{"compound": "In3Al2Sb2As3", "space_group": "R3m", "system": "-1% uniaxial deformation along [1-100]", "method": "PET-MAD-S 1.6 (machine-learned potential)", "volume [Å³/atom]": 28.6}
{"compound": "CdZnI3Br", "space_group": "P1", "method": "rVV10", "volume [Å³/atom]": 37.8}
{"compound": "In4Al3As2Sb5", "space_group": "R3m", "system": "+1% uniaxial deformation along [0001]", "method": "GGA-PBEsol", "volume [Å³/atom]": 30.5}
{"compound": "TiIrCoAl", "space_group": "F-43m", "method": "HSE", "volume [Å³/atom]": 13.5}
{"compound": "Pb5HgSe3Te3", "space_group": "P3m1", "method": "DFT-LDA", "volume [Å³/atom]": 28.5}
{"compound": "HfNi6Al", "space_group": "P-6m2", "method": "MACE-MPA-0 (machine-learned potential)", "volume [Å³/atom]": 12.2}
{"compound": "Al (aluminum)", "space_group": "P6/mmm", "method": "GAM", "volume [Å³/atom]": 15.7, "experimental value": "Al (Fm-3m): volume 16.41 Å³/atom (diffraction)"}
{"compound": "Fe4Al3Ge", "space_group": "Im-3m", "method": "MACE-MPA-0 (machine-learned potential)", "volume [Å³/atom]": 11.6}
{"compound": "ScZnPO", "space_group": "R-3m", "method": "r²SCAN", "volume [Å³/atom]": 14.7}
{"compound": "SrCuO2", "space_group": "Cmcm", "method": "HSE", "volume [Å³/atom]": 14.3}
{"compound": "LaNi", "space_group": "C2/m", "method": "GGA-PBEsol", "volume [Å³/atom]": 24.8}
{"compound": "Mg3Y2Hf", "space_group": "P4/mmm", "method": "GGA-PBEsol", "volume [Å³/atom]": 24.4}
{"compound": "Ti3Te", "space_group": "P63/mmc", "method": "GGA-PBEsol", "volume [Å³/atom]": 17.0}
{"compound": "SrMgHfPt2", "space_group": "I-4m2", "method": "r²SCAN", "volume [Å³/atom]": 22.5}
{"compound": "CaWO4 (calcium tungstate)", "space_group": "P2/c", "method": "PET-OMat-S (machine-learned potential)", "volume [Å³/atom]": 13.5, "experimental value": "CaWO4 (I41/a): volume 13.04 Å³/atom (298 K, diffraction)"}
{"compound": "K2SnCl6 (potassium hexachlorostannate)", "space_group": "P-3m1", "method": "PET-MAD-S 1.6 (machine-learned potential)", "volume [Å³/atom]": 28.1, "experimental value": "K2SnCl6 (P4/mnc): volume 27.61 Å³/atom (diffraction)"}